When Sn2C3Si3 [Amm2] is calculated with revTPSS, the theoretical band gap is 0.0 eV.
We ran r2SCAN+D3(BJ) on Bi2S2Se [R-3m] and found that its theoretical band gap is 1.1 eV.
We ran DFT-HSE06 on Rh4Sb4SeS3 [R3] and found that its theoretical band gap is 1.4 eV.
We ran DFT-HSE06 on LaGaTeSe [Pm] and found that its theoretical band gap is 1.1 eV.
When BaMg2AsBi [P3m1] is calculated with DFT-HSE06, the theoretical band gap is 1.1 eV.
When YGaN2 [C2/m] (keeping the YInN2 lattice) is calculated with HSE06@PBE, the theoretical band gap is 1.5 eV.
We ran r2SCAN+rVV10 on Os2O2BrCl3 [C2] and found that its theoretical band gap is 0.0 eV.
We ran HSE12s on Ta2IrAl3 [P63/mmc] (P = 16 GPa) and found that its theoretical band gap is 0.0 eV.
When HfSnO4 [P-4m2] (P = 9 GPa) is calculated with DFT-PBEsol, the theoretical band gap is 2.0 eV.
We ran DFT-HSE06 on Cu2BiAlSe4 [I-42m] and found that its theoretical band gap is 0.8 eV.
We ran PBEsol+DMFT on Sc2ZrCo3 [P4/mmm] and found that its theoretical band gap is 0.0 eV.
When Mg3SiO [Pm-3m] is calculated with DFT (LDA), the theoretical band gap is 0.0 eV.
We ran DFT-HSE06 on Sr2CdH6 [I4/mmm] (keeping the Ba2CdH6 lattice) and found that its theoretical band gap is 1.9 eV.
We ran DFT-PBEsol on Cd4ZnHgSe5Te [Cm] (-3% strain applied along the [001] axis) (remark: doubtful: the gap is so narrow that the bands may be crossed or inverted) and found that its theoretical band gap is 0.1 eV.
When RuNiCu [Imm2] (+2.4% strain along the [010] axis, no transverse cell relaxation) is calculated with DFT-r2SCAN, the theoretical band gap is 0.0 eV.
We ran HSEsol on Ba6Ni5Se15 [R32] (remark: doubtful: a missing or small moment may come from starting with too little spin, or none) and found that its theoretical band gap is 0.0 eV.
We ran DFT-HSE06 on Y5AgSe8 [I-4] (+3.38% shear strain between [001] and [100]) and found that its theoretical band gap is 2.3 eV.
We ran HSE12s on CdGeTeO6 [P312] and found that its theoretical band gap is 4.2 eV.
We ran WC on calcium hexaboride [Pm-3m] (keeping the BaB6 lattice) (remark: doubtful: the gap is so narrow that the bands may be crossed or inverted) and found that its theoretical band gap is 0.0 eV. Experiment gives unstrained CaB6 (cubic hexaboride, Pm-3m) a band gap of 1.15 eV (single crystal, ARPES combined with RIXS and x-ray absorption).
We ran DFT-PBEsol on ordered W0.5Mo0.5Ni [P4/mmm] (keeping the WMoRu2 lattice) and found that its theoretical band gap is 0.0 eV.
We ran HISS on Ga5Sb2AsSe3 [Pmm2] and found that its theoretical band gap is 1.2 eV.
We ran DFT (LDA) on ordered Bi2S1.5Te1.5 [R3m] and found that its theoretical band gap is 0.4 eV. In experiments on Bi2S1.5Te1.5 (alloy, R-3m), the band gap is 0.2 eV (ARPES at 10-80 K).
We ran DFT-HSE06 on BaCaCdSb2 [Cmc21] and found that its theoretical band gap is 0.8 eV.
We ran DFT-PBEsol on Ta3Nb2Pt [Cmmm] and found that its theoretical band gap is 0.0 eV.
When MoW6 [C2/m] (at 6 GPa) is calculated with DFT-r2SCAN, the theoretical band gap is 0.0 eV.
When C3H6N8O [P21/c] is calculated with HSE06+D3(BJ), the theoretical band gap is 4.4 eV.
When caesium dichlorobromide [P63/mmc] (+1% biaxial strain parallel to (0001)) is calculated with DFT-HSE06, the theoretical band gap is 4.0 eV.
When GaAlB2P4 [P3m1] is calculated with HSE12, the theoretical band gap is 1.3 eV.
When kesterite-type Cu2ZnGeTe4 is calculated with HSE12, the theoretical band gap is 0.8 eV.
We ran HSE06+D3(BJ) on VNbO5 [P4/nmm] (+0.75% strain applied along the [100] axis) and found that its theoretical band gap is 2.8 eV.
When ordered ReSi0.5Ge0.5 [P21] is calculated with MS0, the theoretical band gap is 0.0 eV.
When C5H10N2NiO8 [P-1] (P = 2 GPa) is calculated with DFT-HSE06, the theoretical band gap is 4.6 eV.